First-principles data

BLYP run on MgPb2SnSeS3 [Pm] (remark: doubtful: this method may have relaxed the cell to another structure than the given one) finished: heat of formation = -0.7 eV atom⁻¹
PET-MAD-S 1.6 (machine-learned potential) run on In3Al2Sb2As3 [R3m], +1% uniaxial strain parallel to [1-100] finished: volume per atom = 29 A^3/atom
DFT (PBEsol) run on MgHf2Ti [P4/mmm] finished: N(E) within ~0.2 eV of EF = 0.919 states/eV per atom, average Fermi velocity = 2.773 10⁵ m/s, Voigt–Reuss–Hill shear modulus = 42.25 GPa, modulus of elasticity (Hill average) = 108.2 GPa, c11 = 169.7 GPa, c12 = 34.06 GPa
DFT (r2SCAN) run on SrOF [C2/m] finished: minimum optical phonon frequency ω_min at the Γ point (imaginary modes negative) = 91.52 cm-1, mean electronic dielectric constant ε∞ = 2.509, directionally averaged long-wavelength refractive index = 1.584
DFT (PBEsol) run on hexagonal-diamond Ge [P63/mmc], +1.5% uniaxial strain along [1-100] finished: volume per atom = 23 A^3/atom [experiment: unstrained Ge (Fd-3m): volume 22.63 Å³/atom (diffraction)]
PET-OMat-S (machine-learned potential) run on NaGaSe2 [P-3m1] (remark: without LO-TO splitting) finished: top zone-centre optical mode = 237 cm-1
BLYP run on BaSrPtO3 [C2/m] (remark: doubtful) finished: electron effective mass = 0.41 m0
DSH run on Sr4AsI5 [C2/m] finished: calculated band gap Eg = 3.6 eV
RPA@r2SCAN run on CaIr2Al3 [P4/mmm] finished: heat of formation = -0.7 eV atom⁻¹
DFT (r2SCAN) run on FeCo2Ga [Fm-3m], uniaxial strain ∥ [111]: +1.5%, transverse dimensions constant finished: ⟨dNN⟩ = 2.460 Å, minimum distance from Fe to its nearest neighbors = 2.459 Å, longest Fe bond length in the first coordination shell = 2.494 Å
AM05 run on Ti2Ru2C3N [Cmmm] finished: N(E) within ~0.2 eV of EF = 0.656 states/eV per atom
DFT (r2SCAN) run on LiScTe2 [R-3m] finished: ρ = 4.860 g/cm3, ⟨dNN⟩ = 2.955 Å, lattice constant a = 4.165 Å, c = 20.95 Å, avg. NN distance at the Sc site (6 neighbors) = 2.938 Å
hybrid DFT (HSE06) run on Lu3As2Bi [P-3m1] finished: heat of formation = -1.4 eV atom⁻¹
rev-vdW-DF2 run on TaW3 [Immm] finished: volume per atom = 16 A^3/atom
rVV10 run on HfVS2Se2 [C2/m] finished: net magnetization = 0.2 Bohr magnetons per atom
DFT-LDA run on SrAl2H2 [P-3m1] finished: heat of formation = -0.4 eV atom⁻¹
DFT (r2SCAN) run on Ca2TiO4 [Pbam] finished: heat of formation = -3.3 eV atom⁻¹
hybrid DFT (HSE06) run on 27R-silicon carbide, +2% uniaxial strain parallel to [0001] finished: calculated band gap Eg = 2.9 eV [experiment: unstrained SiC (phase not stated): band gap 3.25 eV]
vdW-DF-C09 run on AlRhF6 [R-3], +3% uniaxial strain along [1-100], other dimensions held finished: strain-induced change in total energy = 3.502 meV atom⁻¹, uniaxial stress σ (positive in tension) = 3.489 GPa
BEEF-vdW run on Sc4SnC2Sb [P-6m2] finished: heat of formation = -0.7 eV atom⁻¹
optB88-vdW run on GeBi2S2Te2 [R3m] finished: volume per atom = 30 A^3/atom
hybrid DFT (HSE06) run on Na2Ga2OSe3 [C2] (remark: without LO-TO splitting) finished: top zone-centre optical mode = 630 cm-1
SevenNet-0 (machine-learned potential) run on Y2Pd2O5 [P4_2/m] finished: c44 = 28.13 GPa, Γ-point frequency of the computational cell's topmost phonon branch = 553.3 cm-1, isotropic Poisson ratio (VRH) = 0.362, isotropic aggregate VP = 5.147 km/s, polycrystalline transverse sound velocity = 2.391 km/s, θD from the mean sound velocity = 342.4 K
HSE12 run on MgHfZn2 [Fm-3m] finished: calculated band gap Eg = 0.0 eV
mBEEF run on La2GaAl2Ge [P-6m2], +1% biaxial strain in (0001), no Poisson relaxation finished: N(E) within ~0.2 eV of EF = 0.413 states/eV per atom, average in-plane normal stress (+ tensile, − compressive) = 1.680 GPa
r2SCAN+D3(BJ) run on orthorhombic CuGeO3 [Pmma], -1% biaxial strain in the (001) plane (remark: not the ground state) finished: net magnetization = 0.2 Bohr magnetons per atom
DFT (r2SCAN) run on Na2Li2CaP2 [R-3m], -0.8% uniaxial strain along [1-100] finished: calculated band gap Eg = 1.6 eV
DFT-LDA run on Sn2CGe [P6_3mc] finished: volume per atom = 21 A^3/atom
DFT (r2SCAN) run on GaAlBP3 [C222_1] finished: volume per atom = 17 A^3/atom
HISS run on TaCoGe [P4/nmm], +1.5% uniaxial strain parallel to [001] finished: calculated band gap Eg = 0.0 eV
DFT (r2SCAN) run on MgHf2C [R3m] finished: ρ = 8.956 g/cm3, ⟨dNN⟩ = 2.511 Å, lattice constant a = 3.278 Å, c = 23.51 Å, avg. NN distance at the Hf site (3 neighbors) = 2.257 Å
hybrid DFT (HSE06) run on CuAgSn8 [C222] finished: calculated band gap Eg = 0.0 eV